## Rb2PbO3 (Cmc2_1)
hybrid DFT (HSE06) results
calculated min. direct gap: 2.82 eV

## CsAg3S2 (C2/m)
DFT (r2SCAN) results
mean atomic volume: 24.4 Å³ per atom
expt.: volume 24.09 Å³/atom (diffraction)

## Y2Sc3S2 (I4/mmm)
DFT (r2SCAN) results
formation energy per atom: -1.27 eV/atom

## In3Te4Cl (Cm)
r2SCAN+rVV10 results
remark: without LO-TO splitting
highest optical phonon frequency at Γ: 324 cm^-1

## barium azide (BaN6) (P6_3/m)
DFT (PBEsol) results
net magnetic moment μ: 0.00 Bohr magnetons per atom

## bismuth monobromide (BiBr) (C2/m)
r2SCAN+rVV10 results
hole effective mass in the heaviest direction: 1.00 mₑ
splitting between the top two valence bands at the VBM: 0.26 eV
minimum energy separation to the next conduction band for states near the CBM: 0.24 eV
minimum energy spacing between the highest and second-highest valence bands near the band edge: 0.16 eV

## LiBaCoH6 (Cm)
DFT (r2SCAN) results
clamped-ion dielectric permittivity ε(∞): 3.58
minimum optical phonon frequency at q = 0: 146 cm^-1
wavenumber of the highest vibrational mode at the Brillouin zone center with TO–LO splitting: 1839 cm^-1

## 4H-tin disulfide, temperature: 600, doping: 20
scattering in proportion to the density of states in r2SCAN with spin-orbit coupling results
Seebeck coefficient α with DOS-proportional scattering at an n-type carrier density of 10²⁰ cm⁻³ and 600 K: -147 uV/K
Seebeck coefficient at 600 K and a hole concentration of 10²⁰ cm⁻³ (scattering rate proportional to the DOS): 346 uV/K

## AgPbF3 (R3c)
r2SCAN+rVV10 results
net magnetic moment μ: 0.00 Bohr magnetons per atom

## Na2CdSiS4 (I-4)
DD-RSH-CAM with spin-orbit coupling results
calculated bandgap energy: 4.83 eV

## Mn3PdN antiperovskite
DFT (r2SCAN) results
formation energy per atom: -0.55 eV/atom

## Lu4PbC2Sb (P6_3/mmc)
r2SCAN+rVV10 results
net magnetic moment μ: 0.00 Bohr magnetons per atom

## Rb2GeOS2 (C2/m)
the Bethe-Salpeter equation (on r2SCAN's bands) results
total oscillator strength of the first bright excitonic transition: 0.15 per nm³
energy of the lowest singlet exciton relative to the lowest triplet: 465.1 meV
f_osc (first bright exciton, optimal polarization): 0.5 per nm³
Bethe-Salpeter binding energy Eb of the first singlet exciton: 0.990 eV
energy offset ΔE of the lowest optically bright exciton from the lowest singlet state: 0.000 meV
energy spacing from the lowest singlet exciton (S1) to the first nondark one: 0.000 meV

## Ca2NiFeO6 (R-3)
r2SCAN+U results
calculated bandgap energy: 0.00 eV

## tetragonal ZrOS (P4/nmm)
G0W0 with spin-orbit coupling results
calculated bandgap energy: 1.81 eV

## Li5H4F (R3m)
DD-r2SCANH results
DD-r²SCANH direct–fundamental gap difference Eg,dir − Eg: 0.26 eV

## Rb2MnCl6 (Fm-3m)
r2SCAN+U+rVV10 results
me*: 1.28 mₑ

## cadmium iodate (Cd(IO3)2) (P2_1)
DFT (r2SCAN) results
ε(0): 7.5

## PdZrSe2 (P3m1)
DFT (r2SCAN) results
density: 6.64 g/cc
formation energy ΔEcp relative to the most competing phases: 145 meV/atom
crystal binding energy relative to isolated atoms: 4.77 eV/atom

## BaAu2Sb2 (I4/mmm)
DFT (r2SCAN) results
total solar absorptance of a smooth, flat surface: 39 %
quasi-static Q_LSPR (−ε1/ε2) at 633 nm: 0.39
reflectance at 633 nm: 58 %
light transmittance τv of a layer of thickness 10 nm under daylight illumination: 54 %
difference in reflectivity between polarization directions at a wavelength of 633 nm: 40 points
median-to-maximum ratio of the plasma frequencies along the three principal axes: 1

## indium(I) iodide (InI) (Cmcm)
DFT (r2SCAN) results
optical dielectric constant calculated with r2SCAN: 8.20
expt.: electronic permittivity 7.7

## CdSb4Se7 (P-3m1)
G0W0@r2SCAN (with r2SCAN's spin-orbit coupling added) results
calculated smallest direct gap from G0W0 with spin-orbit coupling: 0.42 eV
calculated minimum direct gap minus fundamental gap from G0W0 with spin-orbit coupling: 0.00 eV

## CaB2O3F2 (C2)
DFT (r2SCAN) results
density: 3.23 g/cc
formation energy ΔEcp relative to the most competing phases: 92 meV/atom
crystal binding energy relative to isolated atoms: 6.19 eV/atom

## calcium metatantalate (CaTa2O6) (Pnma)
DFT (r2SCAN) results
remark: without LO-TO splitting
highest optical phonon frequency at Γ: 906 cm^-1

## Sn2SeS (R3m)
DFT (r2SCAN) results
formation energy per atom: -0.40 eV/atom

## CsSbF6 (R-3)
r2SCAN+rVV10 results
density: 4.47 g/cc
formation energy ΔEcp relative to the most competing phases: -98 meV/atom
crystal binding energy relative to isolated atoms: 3.95 eV/atom

## 1T-tin diselenide
r2SCAN+rVV10 results
net magnetic moment μ: 0.00 Bohr magnetons per atom

## CsKLiGaF6 (F-43m)
DFT (PBEsol) results
density: 4.27 g/cc

## CuBe (Pm-3m)
linear response in PBEsol results
electron-phonon coupling constant λ: 0.32

## PdZr2S4 (Pm)
hybrid DFT (HSE06) results
calculated bandgap energy: 0.85 eV

## LiAuTe (P6_3mc)
r2SCAN+rVV10 results
formation energy per atom: -0.53 eV/atom

## RbZn4As3 (P4/mmm)
DFT (r2SCAN) results
formation energy per atom: -0.39 eV/atom